RuFe [Pm-3m] by LDA -> formation energy 0.2 eV/atom
ScBa₂TaO₆ [P4/mmm], P4/mmm order with 67% unlike pairs by PW91 -> volume 14 Å³/atom
Co2AgCu [P-6m2] by optB88-vdW -> density of states within about 0.2 eV of the Fermi level 1.063 states/eV per atom, mean Fermi velocity 3.028 10⁵ m/s, spin polarisation near the Fermi level -70.38 %, largest spin moment on one atom 1.641 μB
GaS, 2D sheet by PBEsol -> electron affinity 3.8 eV
ZrWN₂ [P4/mmm] by rSCAN -> density of states within about 0.2 eV of the Fermi level 0.547 states/eV per atom, mean Fermi velocity 6.058 10⁵ m/s
β-Mg2P2O7 [C2/m] by PBEsol -> volume 11 Å³/atom; vs lab value: volume 10.69 Å³/atom (diffraction)
Sn₂GeSi [Pmm2], -0.75% biaxial strain in the (001) plane by PBEsol -> lattice constant a 4.198 Å, lattice constant b 4.254 Å, lattice constant c 6.127 Å, density 5.132 g/cm³, mean distance to the nearest neighbour 2.542 Å, shortest distance from Si to its first shell of neighbours 2.475 Å
ZrTiVN [P6̄m2], -3% biaxial strain in the (0001) plane by r2SCAN -> density of states within about 0.2 eV of the Fermi level 0.982 states/eV per atom, energy relative to the unstrained cell 32.02 meV/atom, mean in-plane stress, positive in tension -12.05 GPa
PbVO3 [Pm-3m], on the lattice of PbSbO3 by PBE -> density of states within about 0.2 eV of the Fermi level 0.475 states/eV per atom, spin polarisation near the Fermi level 99.87 %, largest spin moment on one atom 0.962 μB
Ba₃ZrTi₂O₉ [Cmmm], +3% uniaxial strain along [100], other dimensions held by MACE-MPA-0+D3(BJ) (machine-learned potential) -> energy relative to the unstrained cell 10.74 meV/atom, uniaxial stress, positive in tension 8.133 GPa
B1 AgBr, -0.5% biaxial strain in the (111) plane by PET-MAD-S 1.6+D3(BJ) (machine-learned potential) -> volume 24 Å³/atom; vs lab value: unstrained AgBr (Fm-3m): volume 24.04 Å³/atom (diffraction)
Ti₂RuFeO₆ [R3] by PET-OMat-S (machine-learned potential) (remark: doubtful: it relaxed to a cell whose proportions differ from the given one's by over 8%) -> volume 11 Å³/atom
CuPd₂AuSn₂ [P3̄m1] by PBE -> formation energy -0.2 eV/atom
GePb3 [P-4m2] by PBE -> lowest optical phonon at the zone centre (negative if imaginary) 11.29 cm⁻¹
Na₃As [Fm3̄m] by HSE03 -> theoretical smallest direct gap 0.702 eV
CsCrF3 [C2/m] by PBE (remark: doubtful) -> hole mass (harmonic mean over directions) 9.275 m_e